Calculated properties

Formula & Space group & Case & Functional & Remark & Theoretical electronic band gap [eV] & lab value \\
\hline
orthorhombic Cu1 Ni1 S3 Sb1 & P212121 & (001) biaxial strain, ε = +0.5% & r²SCAN & - & 0.48 & - \\
triclinic O8 P2 Zn3 & P-1 & ε_[010] = -2.25%, uniaxial & HSE & - & 5.32 & - \\
tetragonal ordered In0.25Al0.75P & P-4m2 & - & GGA-PBEsol & - & 1.43 & - \\
triclinic CH7Ga3O & P-1 & (010) biaxial strain, ε = -3.6% & rVV10 & - & 2.57 & - \\
YLuCl2Br4 & C2 & - & MGGAC & - & 5.06 & - \\
SbAl7As8 & Pmm2 & - & TASK & - & 0.00 & - \\
triclinic As2 Fe3 O8 & P-1 & (001) biaxial strain, ε = -2% & HSE & - & 2.42 & - \\
Ba2Mg2AsSbF2 & P4mm & - & HSE & - & 1.75 & - \\
orthorhombic Pb3 S1 Se3 Zn1 & Amm2 & - & GLLB-SC & - & 1.25 & - \\
Co6TiSi4 & P-6m2 & - & r²SCAN & - & 0.00 & - \\
InBi & P4/nmm & +4.5% biaxial strain in the (100) plane & WC & - & 0.00 & - \\
orthorhombic CH3SiNO & Pnma & keeping the CH3GeNO lattice & r2SCANh+SOC & - & 7.01 & - \\
tetragonal Mn3 Ta1 Ti2 & P4/mmm & - & mBEEF & - & 0.00 & - \\
monoclinic C2 Mg1 N2 Se2 & P21/c & - & DFT-LDA & - & 2.85 & - \\
trigonal Pt1 S8 Sn1 Ti2 & P3m1 & - & GW (G0W0@HSE06) & - & 1.09 & - \\
tetragonal Al2 Fe1 Rh1 & P4/mmm & - & PBEsol+SOC & - & 0.00 & - \\
hexagonal Ag3 Ni1 & P63/mmc & - & HSE & - & 0.00 & - \\
orthorhombic N1 O3 Sr2 Ta1 & Immm & - & revTPSS & - & 0.65 & - \\
rhombohedral K1 Mg4 Sb3 & R-3m & - & HSE & - & 1.18 & - \\
SiH4 & C2/c & at 8 GPa & HSE06+D3 & - & 4.91 & - \\
tetragonal Al1 Co1 Pd6 & P4/mmm & - & PBEsol+DMFT & not the ground state & 0.00 & - \\
orthorhombic C1 O2 & Pbcn & under an applied pressure of 4 GPa & rVV10 & - & 6.45 & - \\
orthorhombic B1 Nb1 & Pnma & - & MS0 & - & 0.00 & B1 Nb1 (Cmcm): band gap = 0 eV (a metal, no gap) \\
trigonal Bi2 Se3 & P31c & (10-10) biaxial strain, ε = +1% & revM06 & - & 2.61 & unstrained Bi2 Se3 (tetradymite, R-3m): band gap = 0.27 eV (298 K) \\
trigonal Se10 Sn2 Ti1 Zr2 & P3m1 & uniaxial strain ∥ [1-100]: -2.4%, transverse dimensions constant & HSE06+D3 & - & 0.67 & - \\
PbZnSSe & P63mc & - & B3PW91 & - & 2.28 & - \\
hexagonal Br1 I1 Zn1 & P63mc & under an applied pressure of 4 GPa & rev-vdW-DF2 & - & 1.58 & - \\
Ga2Sb2Se3Te3 & Imm2 & - & HSE & - & 0.00 & - \\
V2IrRh & Cmmm & +5.4% shear strain between [100] and [001] & DFT-LDA & - & 0.00 & - \\
trigonal B1 Ga1 P2 & P3m1 & (11-20) biaxial strain, ε∥ = +1.6%, ε⊥ = 0 & M08-HX & - & 3.01 & - \\
tetragonal ordered Hf0.75Zr0.25O2 & P-4m2 & (110) biaxial strain, ε = -3% & HSE06@PBE & - & 6.04 & - \\
MnPt5 & Cmmm & - & mBEEF & - & 0.00 & - \\